Computed values

According to GFN1-xTB (tight binding), B5 P6 Sb1 (space group Amm2) has an atomic volume of 17.1 Å³/atom.

According to PET-OMAD-S (machine-learned potential), TiNiSi2 (space group P4/mmm) has an atomic volume of 12.3 Å³/atom.

At the PET-OMAD-S (machine-learned potential) level, Cd1 Mg4 S5 (space group R3m) shows an atomic volume of 23.0 Å³/atom.

According to GGA-PBEsol, Ge1 Hf3 O8 (space group R-3) has an atomic volume of 10.6 Å³/atom.

Measurements on WN (P-6m2) find a volume of 10.23 Å³/atom (diffraction). According to PET-MAD-S 1.6 (machine-learned potential), WN (space group P63mc) has an atomic volume of 11.8 Å³/atom.

As measured, InTe (Fm-3m) has a volume of 29.22 Å³/atom (diffraction). According to r²SCAN, indium monotelluride (InTe) (space group Fm-3m) has an atomic volume of 30.2 Å³/atom.

In experiments on Fe (Fm-3m), the volume is 11.58 Å³/atom (diffraction). At the r²SCAN level, Fe (space group Fm-3m) (remark: doubtful) shows an atomic volume of 10.1 Å³/atom.

According to LDA, C3 Ge2 Nb3 Sn2 (space group R3m) has an atomic volume of 17.2 Å³/atom.

When unstrained ZnV2O6 (C2) is measured, the volume is 11.07 Å³/atom (diffraction). According to SevenNet-0 (machine-learned potential), ZnV2O6 (space group C2/m) (+1.6% biaxial strain in the (100) plane) has an atomic volume of 13.8 Å³/atom.

At the vdW-DF level, S10 Sn4 Zr1 (space group P-3m1) shows an atomic volume of 25.6 Å³/atom.

According to GFN1-xTB (tight binding), Al5 As2 P3 (space group R3m) (+1% strain applied along the [0001] axis) has an atomic volume of 21.6 Å³/atom.

According to GGA-PBEsol, Nb1 W1 (space group Pm-3m) has an atomic volume of 16.5 Å³/atom.

According to GGA-PBEsol, SnZrTi2O8 (space group Pmm2) (at 3 GPa) has an atomic volume of 10.3 Å³/atom.

According to r²SCAN, Zr2W2C3 (space group R3m) (+1% biaxial strain in the (0001) plane) has an atomic volume of 12.8 Å³/atom.

According to r²SCAN+D3(BJ), Al1 B6 N7 (space group Fmm2) has an atomic volume of 9.4 Å³/atom.

According to GGA-PBEsol, FeNiB2 (space group I41md) has an atomic volume of 7.8 Å³/atom.